First-principles data

compound; symmetry; case; expt.; functional; remark; result
MoCu; Pmma, no. 51; -; -; r2SCAN; -; mean atomic volume 14 A^3/atom
Au2Al2C3; R3m, no. 160; -; -; WC; doubtful: it includes the strain energy of another functional's geometry; E_f 0.8 eV atom⁻¹
Pb3ZnS4; P-43m; -; -; PBEsol; -; "C11 49.82 GPa; C12 43.65 GPa; C44 -22.46 GPa"
ordered BaZr0.5Ti0.5N2; P4mm, no. 99; -; -; r²SCANh; -; calculated E_g (direct) 1.851 eV
C16H11BrO; P21/c; -; -; r²SCAN+D3(BJ); -; reciprocal of the direction-averaged inverse hole effective mass 4.615 mₑ
SrAg2SiS3Se; P1, no. 1; -; -; PBEsol; -; E_f -0.8 eV atom⁻¹
Ta4Pt5; I4/mmm; -; -; r2SCAN; -; E_f -0.5 eV atom⁻¹
Cu2CdSiTe4; Ama2, no. 40; [100], [010] shear strain component = +4.5%; -; PBEsol+D3(BJ); -; reciprocal of the direction-averaged inverse hole effective mass 0.162 mₑ
ordered Ba1.5Sr0.5Ti2O5; I4/mmm, no. 139; -; -; PBEsol; -; net magnetization 0.0 μB/atom
FeIr3; I4/mmm, no. 139; -; -; LDA; doubtful: it includes the strain energy of another functional's geometry; E_f 0.0 eV atom⁻¹
Ti3PtS8; R-3m, no. 166; (0001)-plane biaxial strain: +4.5%, cell clamped out of plane; -; rev-vdW-DF2; -; "strain energy E_s 30.88 meV atom⁻¹; average of the two in-plane principal stresses (tension taken as positive) 5.499 GPa"
C2Cl4N3P; Cmcm, no. 63; pressurized to 6 GPa; -; DD-PBE0; -; calculated band gap E_g 5.5 eV
HfSeI2; R3m, no. 160; -; -; r2SCAN; -; reciprocal of the direction-averaged inverse hole effective mass 1.988 mₑ
In4Al3As4Sb3; R3m, no. 160; -; -; PET-OMAD-S (machine-learned potential); -; mean atomic volume 28 A^3/atom
In4Te2SeS; R3m; +2.25% biaxial strain in the (0001) plane; -; vdW-DF3-opt1; -; mean atomic volume 32 A^3/atom
SrScAgSSe2; Cmcm, no. 63; -; -; r2SCAN; -; E_f -1.7 eV atom⁻¹
NbIr2Cu3Al2; P3m1; -; -; SevenNet-0 (machine-learned potential); -; E_f -0.4 eV atom⁻¹
Ba2Pt4GeSb3; P-4m2; +2.4% biaxial strain in the (110) plane; -; vdW-DF-cx; doubtful; density of electronic states g(E) within roughly 0.2 eV on either side of the Fermi level 0.608 states/eV per atom
VTe3; Cmcm, no. 63; pressurized to 2 GPa; -; SG4; -; density of electronic states g(E) within roughly 0.2 eV on either side of the Fermi level 0.509 states/eV per atom
Cr3SiP; Cmcm, no. 63; -; -; r2SCAN; doubtful: it includes the strain energy of another functional's geometry; E_f 0.2 eV atom⁻¹
ordered In0.875Ga0.125Te0.375Se0.625; P3m1, no. 156; -; -; rev-vdW-DF2; -; E_f -0.4 eV atom⁻¹
rock-salt ZrS; -; -; -; GFN1-xTB (tight binding); -; "density of electronic states g(E) within roughly 0.2 eV on either side of the Fermi level 6.169 states/eV per atom; mean Fermi velocity ⟨v_F⟩ 0.626 10⁵ m/s; relative total energy (P4/nmm phase taken as zero) 40.92 meV atom⁻¹"
NaClF; I4/mmm, no. 139; -1.6% isotropic strain within the (110) plane; -; PBEsol+D3(BJ); doubtful: the cell may not be fully relaxed; calculated E_g (direct) 2.087 eV
skippenite (Bi2Se2Te); R-3m, no. 166; +1.2% strain applied along the [0001] axis; unstrained Bi2Se2Te (alloy, R-3m): band gap 0.25 eV (ARPES at 10-80 K); r²SCAN+D3(BJ); -; calculated band gap E_g 1.1 eV
Fe5Co4Pd; P4/mmm; -; -; PBEsol; -; "density 9.028 g cm⁻³; mean nearest-neighbour (NN) spacing 2.439 Å; lattice parameter along the a axis 2.750 Å; c 15.11 Å; mean distance between the palladium site and the 8 closest atoms 2.648 Å"
La3RuGa2Zn3; P-62m, no. 189; -; -; PET-OMat-S (machine-learned potential); without LO-TO splitting; top zone-centre optical mode 161 1/cm
NbAg8; I4/mmm, no. 139; -; -; vdW-DF-cx; doubtful: it includes the strain energy of another functional's geometry; E_f 0.2 eV atom⁻¹
Ga2B4N5P; P3m1; -; -; LDA; doubtful; density of electronic states g(E) within roughly 0.4 eV on either side of the Fermi level 0.220 states/eV per atom
Sc2MnNi3; Cmmm, no. 65; +1.6% strain applied along the [001] axis; -; r2SCAN; -; "density of electronic states g(E) within roughly 0.2 eV on either side of the Fermi level 0.687 states/eV per atom; spin polarisation near the Fermi level -26.29 %; maximum local spin moment 3.763 μ_B"
Mg4Ge3Se5Te2; R3m, no. 160; -1% isotropic strain within the (0001) plane; -; PBEsol; -; "reciprocal of the direction-averaged inverse hole effective mass 0.549 mₑ; strain energy E_s 1.642 meV atom⁻¹; average of the two in-plane principal stresses (tension taken as positive) -1.157 GPa"
Rh3Ni5; I-4m2, no. 119; -; -; r2SCAN; -; net magnetization 0.9 μB/atom
Cr3GaC2; P63/mmc, no. 194; +0.5% strain applied along the [11-20] axis; -; HSE06; -; calculated band gap E_g 0.0 eV